Benchmark for C6H9Br2IN2 (P-1)

Volume: calculated: r2SCAN+rVV10 12.67 Å³/atom | experiment: 13.57 Å³/atom (293 K, diffraction)